DFT results

crystal & symmetry & case & measured & theory & remark & result \\
\hline
CaLaAl$_{2}$Si$_{2}$ & C2/m & - & - & DFT (r2SCAN) & - & cell length a 7.273 Å; unit-cell edge length b 4.199 Å; lattice parameter c 8.951 Å; crystallographic density D$_{x}$ 3.513 g cm⁻³; mean NN distance 2.704 Å; average distance between Al and its 3 nearest neighbours 2.427 Å \\
BaMgBiF & P4/nmm & -1% biaxial strain in the (001) plane & unstrained BaMgBiF (LaOAgS-type (1111) tetragonal, P4/nmm): a = 4.636, c = 9.86 Å (293 K, powder XRD) & DFT (r2SCAN) & - & cell length a 4.620 Å; lattice parameter c 10.02 Å; crystallographic density D$_{x}$ 6.053 g cm⁻³; mean NN distance 2.810 Å; minimum first-shell distance around F 2.682 Å; maximum first-shell bond length around fluorine 2.682 Å \\
Sn3S2Se4 & P-3m1 & +4.5% biaxial strain in the (0001) plane & - & HSE06+D3 & without LO-TO splitting & highest phonon wavenumber at q = 0 (without LO–TO splitting) 303 cm-1 \\
Cs$_{2}$SrF$_{4}$ & I4/mmm & -0.5% biaxial strain in the (001) plane & - & DFT (r2SCAN) & - & strain along the (001) plane normal 0.293 % \\